compound	symmetry	case	method	remark	result	measured
AcSiSe3	P21/c	-	r2SCAN meta-GGA	-	magnetic moment per atom 0.00 Bohr magnetons per atom	-
half-Heusler TiPdSn	F-43m	(311)-oriented surface	r²SCAN+rVV10	may be polar	E_surf 1.90 J/m²	-
YCu3O2(SeO3)2Cl	Pmmn	-	r²SCAN+U	-	ρ_calc 4.78 g/cm3; decomposition energy ΔEd (compound minus competing phases) -20 meV per atom	-
Nb7Mo2	Immm	-	r2SCAN meta-GGA	-	formation energy per atom -0.06 eV per atom	-
LaCu2Sb2	P4/nmm	-	r2SCAN meta-GGA	-	formation energy per atom -0.58 eV per atom	-
La3InTe6	Cmc21	-	r²SCAN+rVV10	-	magnetic moment per atom 0.00 Bohr magnetons per atom	-
Sc2VO4	C2/m	-	r²SCAN+U	-	largest site-resolved magnetic moment 2.12 μB; spontaneous magnetization 0.00 T; E(lowest non-FM order) − E(FM) -121 meV per magnetic atom	-
Cs2MgSnTe4	I-42m	-	r2SCAN meta-GGA	-	cell volume per atom 40.3 Å^3/atom	-
parkerite-type Ni3Bi2Se2	-	-	r²SCAN+rVV10	-	formation energy per atom -0.24 eV per atom	-
1T-SnS2	-	temperature: 300	HSE06+D3	-	phonon thermal conductivity in the direction of highest conductivity at room temperature from HSE06 Boltzmann transport calculations 16.47 W/(m K); Tr(κL)/3 of the isotope-pure crystal at room temperature from the phonon Boltzmann equation with HSE06 12.30 W/(m K); proportion of heat-carrying phonon scattering due to 4-phonon interactions at room temperature (Peierls-Boltzmann equation, HSE06 hybrid functional) 3.7 %; HSE06 BTE mean free path Λ50 at 50% thermal conductivity accumulation at room temperature 61.9 nm; phonon thermal conductivity along a at room temperature from the BTE with HSE06 force constants 16.47 W/(m K); b-axis lattice thermal conductivity at room temperature (HSE06, phonon BTE) 16.47 W/(m K)	SnS2 (P-3m1): thermal conductivity 3.45 W/(m K) (nanostructure, 16 nm, in the basal plane, 295 K, microfabricated thermoelectric measurement platform)
Y7In3N2	I4/mmm	-	DFT (PBEsol)	-	cell volume per atom 23.4 Å^3/atom	-
ordered Ga0.5Al0.5N	Pmc21	-	HSE06 hybrid DFT	-	magnetic moment per atom 0.00 Bohr magnetons per atom	-
La2InN	Cmcm	(150)-oriented surface	r2SCAN meta-GGA	-	E_surf 0.72 J/m²	-
Ta3Mo	Cmmm	-	r2SCAN meta-GGA	-	calculated band-gap energy 0.00 eV	-
Dy2MgTiO6	P21/c	(010)-oriented surface	r2SCAN meta-GGA	-	E_surf 1.45 J/m²	-
CoCu3Al4	P4/mmm	-	r2SCAN meta-GGA	-	orientationally averaged coefficient of linear thermal expansion αL at room temperature from fully quasiharmonic r²SCAN calculations 15.1 ×10⁻⁶ K⁻¹; r²SCAN fraction of the positive part of CTE(300 K) compensated by modes with γi < 0 0.00 %	-
AcOBr	P4/nmm	-	r2SCAN meta-GGA	-	largest principal value of the lattice thermal conductivity tensor at room temperature from r²SCAN with van der Waals interactions 6.66 W/(m K)	-
K2P2S6	Immm	-	the Bethe-Salpeter equation for an X-ray absorption spectrum (on r²SCAN's bands)	-	BSE absorption cross-section at the first P K-edge peak 0.51 Mb	-
RbInTe2	I4/mcm	-	HSE06 hybrid DFT	-	calculated band-gap energy 1.89 eV	-
Zr6RuBi2	P-62m	spin-orbit: if heavy	Eliashberg theory (on r²SCAN's linear response, with PBEsol's spin-orbit correction)	-	ξ0 (clean limit, r2SCAN + any SOC correction) 22 nm; relative width of the superconducting gap distribution on the Fermi surface in r2SCAN, with any spin-orbit coupling correction 53 %; electron–phonon coupling constant times mean square phonon energy (r2SCAN, including any spin–orbit correction) 159 meV²	-
Mo2S3	P21/m	-	r2SCAN meta-GGA	-	ρ_calc 5.73 g/cm3; decomposition energy ΔEd (compound minus competing phases) 63 meV per atom; E_coh 4.84 eV per atom; density of states at the Fermi level 0.33 per eV per atom	density 5.806 g/cm³ (monoclinic, calculated from unit cell, X-ray)
Ir3Si	I4/mcm	(103)-oriented surface	DFT (PBEsol)	-	E_surf 2.96 J/m²	-
zinc-blende AlSb	-	-	r2SCAN meta-GGA	-	e-ph coupling parameter for 0.05 doped holes per atom using the r²SCAN functional 0.254; logarithmic average frequency of the Eliashberg function α²F(ω) from r2SCAN with 0.05 doped holes per atom 16.3 meV; anisotropic Tc at a doping of 0.05 holes per atom (r2SCAN) 0.0 K; superconducting critical temperature Tc at a hole concentration of 0.05 per atom in r2SCAN 0.0 K	-
Li2SnGeS4	I-42m	-	r2SCAN meta-GGA	-	formation energy per atom -0.86 eV per atom	-